{"formula": "Nd2Mn6Rh6P7", "sg": "P-1, triclinic", "xc": "DFT (PBE)", "cell volume per atom [Å³/atom]": 14.1}
{"formula": "Na5ClBr4", "sg": "I4/mmm, tetragonal", "xc": "DFT (PBE)", "cell volume per atom [Å³/atom]": 26.7}
{"formula": "SbNbO4", "sg": "I-4m2, tetragonal", "xc": "DFT (PBEsol)", "cell volume per atom [Å³/atom]": 14.8, "lab value": "SbNbO4 (Pna21): volume 13.47 Å³/atom (diffraction)"}
{"formula": "LaB2", "sg": "P6/mmm, hexagonal", "case": "biaxial ε∥ = +3%, (11-20) plane", "xc": "DFT (PBE)", "cell volume per atom [Å³/atom]": 14.3}
{"formula": "Ag2PdSn", "sg": "Pm, monoclinic", "xc": "SevenNet-l3i5 (machine-learned potential)", "cell volume per atom [Å³/atom]": 18.3}
{"formula": "rutile TiO2", "sg": "P42/mnm", "case": "at 4.5 GPa", "xc": "rigid-ion Morse (force field)", "cell volume per atom [Å³/atom]": 10.3, "lab value": "TiO2 (P42/mnm) at ambient pressure: volume 10.39 Å³/atom (diffraction)"}
{"formula": "Eu2Zn5Sb", "sg": "Cmcm, orthorhombic", "xc": "PBE+U", "cell volume per atom [Å³/atom]": 22.4}
{"formula": "Li4InVO6", "sg": "Cm, monoclinic", "case": "biaxial ε∥ = +1%, (001) plane", "xc": "DFT (PBEsol)", "cell volume per atom [Å³/atom]": 11.6}